Li₆CCl₂ in Immm, #71
functional: hybrid DFT (HSE06)
computed minimum direct band gap: 1.36 eV

CuNpPO in P4/nmm, #129
functional: DFT (PBE)
volumetric mass density: 9.88 g cm⁻³
ΔE vs. competing phases: -33 meV/atom
atomisation energy per atom: 5.35 eV/atom
electronic density of states at the Fermi level N(E_F): 1.33 per eV per atom

PdCs₄IBr in I2₁2₁2₁, #24
functional: hybrid DFT (HSE06)
computed minimum direct band gap: 1.71 eV

Mn3Co8Si5 in Pm-3m
functional: DFT (r2SCAN)
maximum on-site magnetic moment: 3.19 μB
saturation magnetisation μ_0M_s: 1.15 T
absolute DOS spin polarization at E_F: 100 %
FM stabilisation energy against the most favourable competing order: 123 meV per magnetic atom

MgSr₂O₂Br₂ in I4/mmm, #139
functional: hybrid DFT (HSE06)
computed energy gap: 5.40 eV

In₂Ni₇Si₈O₂₆ in P1, #1
functional: r2SCAN+U
volumetric mass density: 4.83 g cm⁻³
ΔE vs. competing phases: 44 meV/atom

SnS in Cmc2₁, #36
functional: evGW0 from r2SCAN
lowest direct quasiparticle bandgap at the evGW₀ level: 1.71 eV
experiment: SnS (orthorhombic puckered-layer (Pmcn), Pnma): smallest direct gap 1.28 eV (300 K, polarized reflection/transmission)

Ba2PbSnO6 in Fm-3m
functional: DFT (r2SCAN)
ΔE vs. competing phases: 12 meV/atom

Zn₂Au₃PdZr₂ in P4/nmm, #129
functional: DFT (PBE)
volumetric mass density: 11.77 g cm⁻³
atomisation energy per atom: 3.96 eV/atom
electronic density of states at the Fermi level N(E_F): 0.61 per eV per atom

Tl₂CO₃·H₂O in C2, #5
functional: DFT (r2SCAN)
volumetric mass density: 6.29 g cm⁻³
ΔE vs. competing phases: 33 meV/atom
atomisation energy per atom: 4.22 eV/atom

Al₂ZnNi₃ in P-3m1, #164
functional: DFT (PBE)
volumetric mass density: 6.75 g cm⁻³
atomisation energy per atom: 4.23 eV/atom
electronic density of states at the Fermi level N(E_F): 0.49 per eV per atom

CuSiNS in Pca2₁, #29
functional: DFT (r2SCAN)
magnetic moment per atom: 0.00 μB/atom

MnOF₂ in I4/mcm, #140
functional: r2SCAN+U
volumetric mass density: 3.51 g cm⁻³
electronic density of states at the Fermi level N(E_F): 0.335 per eV per atom

Mg3(BO3)2 in Pnnm
functional: PBE0
computed minimum direct band gap: 8.36 eV
volumetric mass density: 3.10 g cm⁻³
ΔE vs. competing phases: -12 meV/atom
experiment: density 3.11 g/cm³ (kotoite)

LiOH·3H₂O in P6₃, #173
functional: r2SCAN+D4
V/N: 7.0 Å^3/atom

Ni₂HfSi₄ in Cmcm, #63
functional: DFT (r2SCAN)
magnetic moment per atom: 0.00 μB/atom

WHg₃O₆ in P-1, #2
functional: r2SCAN+rVV10
magnetic moment per atom: 0.00 μB/atom

Ba₃GeCl₂ in Pnma, #62
functional: HSEsol
V/N: 36.0 Å^3/atom

Fe₂OF₃ in Amm2, #38
functional: r2SCAN+U
maximum on-site magnetic moment: 3.93 μB
saturation magnetisation μ_0M_s: 0.17 T
FM stabilisation energy against the most favourable competing order: -109 meV per magnetic atom

AlGd₂ in Pnma, #62
functional: DFT (r2SCAN)
magnetic moment per atom: 5.09 μB/atom

Sn₅Bi₂I₁₀ in R-3m, #166
functional: r2SCAN+rVV10
V/N: 40.2 Å^3/atom

ZrLiSb in P4/nmm, #129
functional: DFT (r2SCAN)
V/N: 24.2 Å^3/atom

NiCoFeMn in F-43m, #216
functional: DFT (r2SCAN)
FM stabilisation energy against the most favourable competing order: 196 meV per magnetic atom

HgMn2O4 in I41/a
functional: r2SCAN+U
magnetic moment per atom: 1.14 μB/atom